DFT results

We ran r2SCAN+rVV10 on CuInGeS4 in I-4 and found that its cell volume per atom is 21 A^3/atom.
When Ag2Hg7P8Br6 in C2/m is calculated with r²SCAN, the cell volume per atom is 25 A^3/atom. Measurements on it find a volume of 24.31 Å³/atom (173 K, diffraction).
We ran r²SCAN on Hf4PdAg in P4/mmm and found that its cell volume per atom is 20 A^3/atom.
When Ra2Ba2P2O in I4/mmm is calculated with r2SCAN+rVV10, the cell volume per atom is 33 A^3/atom.
We ran r2SCAN+rVV10 on RbAlTe2 in I4/mcm and found that its cell volume per atom is 34 A^3/atom.
We ran r2SCAN+D4 on iridium ditelluride (IrTe2) in P-3m1 and found that its cell volume per atom is 24 A^3/atom. Experiment gives IrTe2 (C2) a volume of 23.77 Å³/atom (100 K, diffraction).
We ran r²SCAN on Ba3Ge2C6H3 in P-6m2 and found that its cell volume per atom is 16 A^3/atom.
We ran r2SCAN+rVV10 on LiBI4 in I-4 and found that its cell volume per atom is 35 A^3/atom.
We ran r2SCAN+rVV10 on Cs2Hg5Cd in Amm2 and found that its cell volume per atom is 35 A^3/atom.
When SrIn in Pm-3m is calculated with GGA-PBEsol, the cell volume per atom is 32 A^3/atom.
We ran r²SCAN on LiZnGe in P-6m2 and found that its cell volume per atom is 16 A^3/atom. Measurements on it find a volume of 16.49 Å³/atom (diffraction).
When Ca3Ru(CN)4 in P1 is calculated with r2SCAN+rVV10, the cell volume per atom is 15 A^3/atom.